DFT results

Cs4TiGeCl12 (space group No. 166); SevenNet-0 (machine-learned potential); lowest zone-center optical phonon frequency (negative if imaginary): 17.90 1/cm
rutile GeO2 (space group P42/mnm), -0.75% uniaxial strain along [001]; DFT-PBEsol; lowest zone-center optical phonon frequency (negative if imaginary): 148.1 1/cm; mean high-frequency relative permittivity: 4.367; static refractive index n(0) averaged over directions: 2.090; vs lab value: unstrained GeO2 (P42/mnm): electronic permittivity 4.1 (in the basal plane); unstrained GeO2 (tetragonal, rutile, P42/mnm): refractive index 2.05
SnPb3Te4 (space group No. 160); DFT (r2SCAN); lowest zone-center optical phonon frequency (negative if imaginary): 24.93 1/cm
CuAu-ordered GaInSb2 (space group No. 115), P = 1.5 GPa; DFT (LDA); lowest zone-center optical phonon frequency (negative if imaginary): 37.01 1/cm
GaAlP2 (space group No. 156), ε_[0001] = +1.6%, uniaxial; GFN1-xTB (tight binding); lowest zone-center optical phonon frequency (negative if imaginary): 83.86 1/cm
SnO (space group No. 31), +2.4% biaxial (010) strain at constant perpendicular cell length; DFT (LDA); lowest zone-center optical phonon frequency (negative if imaginary): 99.52 1/cm
KNbO3 (space group No. 99); DFT-PBEsol; lowest zone-center optical phonon frequency (negative if imaginary): -113.0 1/cm; mean high-frequency relative permittivity: 5.803; static refractive index n(0) averaged over directions: 2.409; extraordinary minus ordinary refractive index: -0.218; vs lab value: KNbO3 (Amm2): electronic permittivity 4.69, refractive index 2.21 (single crystal); KNbO3 (orthorhombic, Amm2): size of the birefringence 0.1789 (single crystal, at 532 nm)
TaNbBi2 (space group No. 8); PET-OMat-S (machine-learned potential); lowest zone-center optical phonon frequency (negative if imaginary): 43.96 1/cm